DFT results

PET-OMat-S (machine-learned potential) run on PbRu₂Sn₃ [Fmm2] finished: average volume per atom = 20.6 A^3/atom
r²SCAN run on SeTeZr₂ [Pmc2₁] finished: average volume per atom = 22.9 A^3/atom
r²SCAN run on Al₇N₂P₅ [I4̄m2] finished: average volume per atom = 17.0 A^3/atom
r²SCAN run on La2MnRu3As4 [P-4m2] finished: average volume per atom = 18.9 A^3/atom
MACE-MPA-0 (machine-learned potential) run on BiGaS₄ [Cmmm] finished: average volume per atom = 23.5 A^3/atom
r²SCAN+D3(BJ) run on CuF₆Zr [I4/m] finished: average volume per atom = 15.5 A^3/atom
r²SCAN+D3(BJ) run on C₄HN₅ [P2₁/c] finished: average volume per atom = 12.2 A^3/atom; vs lab value: volume 12.52 Å³/atom (110 K, diffraction)
DFT-LDA run on Fe2CoPtNi2 [P4mm] finished: average volume per atom = 11.2 A^3/atom
GGA-PBEsol run on CoGaAl [P42/mmc], +2% uniaxial strain along [001] finished: average volume per atom = 14.6 A^3/atom
GGA-PBEsol run on Mg3ZnS2Se2 [P3m1] finished: average volume per atom = 23.4 A^3/atom
HSE run on MoCr3Al2C2 [P3m1] finished: average volume per atom = 11.3 A^3/atom
MACE-MPA-0 (machine-learned potential) run on CuGa₂Ti₆ [P6̄2m] finished: average volume per atom = 16.2 A^3/atom
vdW-DF2 run on S [C2/m], pressure: 6 GPa finished: average volume per atom = 21.1 A^3/atom; vs lab value: S (Fddd) at ambient pressure: volume 25.76 Å³/atom (298 K, diffraction)
GGA-PBEsol run on CoIrSi₂Ta₂ [P4̄m2] finished: average volume per atom = 15.8 A^3/atom
GGA-PBEsol run on S₆Sn₅ [C2/m] finished: average volume per atom = 23.9 A^3/atom
GGA-PBEsol run on Bi₄CaCs₄Mg₂Sr [Ama2] finished: average volume per atom = 41.7 A^3/atom
GGA-PBEsol run on CuNiPdSi₃Y₃ [P6̄] finished: average volume per atom = 17.2 A^3/atom
r²SCAN+rVV10 run on BGa₂N₂Sb [P3m1] finished: average volume per atom = 14.0 A^3/atom
r²SCAN run on C₄HgN₄NiS₄ [I4̄] finished: average volume per atom = 20.9 A^3/atom
OFR2 run on CuSi [Immm] finished: average volume per atom = 13.7 A^3/atom
rMS-RPBEl run on La2CoNiCu2Si4 [P4mm] finished: average volume per atom = 16.4 A^3/atom
r²SCAN-L run on Ga₂SeSi [Aem2] finished: average volume per atom = 23.4 A^3/atom
r²SCAN run on Co₂WZn [P4/mmm], (001)-plane biaxial strain: -1.6% finished: average volume per atom = 12.0 A^3/atom
rev-vdW-DF2 run on MoVPt2Te8 [P2] finished: average volume per atom = 25.8 A^3/atom